First-principles data

Task: estimate the DFT-PBEsol result for potassium silver telluride (K5AgTe3) [P-62m].
Answer: theoretical band gap 1.18 eV

Task: estimate the DFT-PBEsol result for Sn2GeSiO8 [Pm] (+3% (001) biaxial strain).
Answer: longest distance from Si to its first shell of neighbours 1.952 Å and strain normal to the (001) plane -3.429 %

Task: estimate the PBE+U result for lanthanum nickel manganese oxide (La8Ni3MnO17) [C2].
Answer: net moment 0.31 μB per atom

Task: estimate the PBE+D3(BJ) result for hafnium molybdenum sulfide (HfMoS4) [P-6m2].
Answer: shear modulus (Hill average) 26.38 GPa, Young's modulus (Hill average) 67.88 GPa, elastic constant C11 171.8 GPa, elastic constant C12 68.66 GPa, elastic constant C13 9.10 GPa and elastic constant C33 56.37 GPa

Task: estimate the DFT-PBEsol result for B1 PbTe (-1% (001) biaxial strain).
Answer: lowest optical phonon at the zone centre (negative if imaginary) 43.47 cm⁻¹

Task: estimate the DFT-PBE result for strontium calcium titanium oxide (Sr2CaTi2O7) [I4mm] (+1.5% [001] uniaxial strain).
Answer: volume 13.0 Å³ per atom

Task: estimate the DFT-PBE result for HfNF [F-43m] (-1.2% uniaxial strain along [111]).
Answer: energy relative to the unstrained cell 0.504 meV/atom and uniaxial stress, positive in tension -1.147 GPa

Task: estimate the DFT (LDA) result for PbTiCSn [Pmm2] (at 2 GPa) (remark: doubtful).
Answer: mean Fermi velocity 4.061 10⁵ m/s

Q: What does DFT-PBEsol give for TiCrCN [R3m]?
A: The net moment is 0.46 μB per atom.

Experiment gives RhSb3 (Im-3) a volume of 24.59 Å³/atom (diffraction).
Task: estimate the revTPSS result for rhodium antimonide (RhSb3) [Im-3].
Answer: volume 24.7 Å³ per atom

Q: What does DFT-PBE give for ordered SnS0.2Te0.8 [I4/mmm] (with the lattice vectors of Ge5STe4)?
A: The mean distance to the nearest neighbour is 2.893 Å and the mean distance from the Sn site to its 6 nearest neighbours is 2.966 Å.

When unstrained GaP (zincblende, F-43m) is measured, the band gap is 2.27 eV (300 K).
Task: estimate the DFT-PBEsol result for gallium phosphide (GaP) [R-3m] (+2.4% (0001) biaxial strain).
Answer: theoretical band gap 0.83 eV